Calculated properties

PBE0+D4 run on zincblende AlN, +1% uniaxial strain parallel to [001] finished: calculated smallest direct gap = 6.015 eV [experiment: AlN (F-43m): smallest direct gap 5.93 eV (film, spectroscopic ellipsometry)]
PBE run on LaFe3Si2 (space group P6/mmm), (0001) in-plane biaxial strain of -2.4% (remark: doubtful) finished: energy relative to the unstrained cell = 12.89 meV/atom
PBEsol run on LaAlO3 (space group R-3), external pressure of 4.5 GPa finished: volume = 11.9 Å³/atom [experiment: LaAlO3 (Pm-3m) at ambient pressure: volume 11.08 Å³/atom (diffraction)]
BLYP run on NiWO4 (space group P2/c), spins ferromagnetic (remark: doubtful: it includes the strain energy of another functional's geometry) finished: formation energy = -1.82 eV/atom [experiment: NiWO4 (P2/c): formation enthalpy -1128.4 kJ/mol (298 K)]
PBEsol run on Y3ScAl2N6 (space group Pmmm) finished: formation energy = -1.42 eV/atom
LDA run on RuNb3O8 (space group Immm) (remark: without LO-TO splitting) finished: highest zone-center phonon = 775 cm-1
PBEsol run on Ag2Sn (space group R-3m) finished: density of states within about 0.2 eV of the Fermi level = 0.289 states/eV per atom, mean Fermi velocity = 11.20 10⁵ m/s, Drude plasma energy (mean over directions) = 7.962 eV, Drude plasma energy (in the basal plane) = 8.363 eV, Drude plasma energy (along c) = 7.090 eV, resistivity times mean free path, ρλ (mean over directions) = 9.823 10⁻¹⁶ Ω m²
PBE run on PbGeCl4 (space group R-3m) (remark: doubtful) finished: hole mass (harmonic mean over directions) = 1.782 m_e
PBEsol run on ScBN2 (space group Pna2_1) finished: electron effective mass = 0.93 m_e
PET-OMat-S (machine-learned potential) run on RuCoNiSi6 (space group I4mm) finished: shear modulus (Hill average) = 45.69 GPa, Young's modulus (Hill average) = 124.4 GPa, elastic constant C11 = 196.3 GPa, elastic constant C12 = 105.4 GPa, elastic constant C13 = 137.8 GPa, elastic constant C33 = 199.6 GPa
PBEsol run on Mn (space group P4132) finished: volume = 10.6 Å³/atom [experiment: Mn (I-43m): volume 12.21 Å³/atom (298 K, diffraction)]
PBE run on Ti10Co3Sb3 (space group P-62m) finished: lattice constant a = 7.729 Å, lattice constant c = 5.119 Å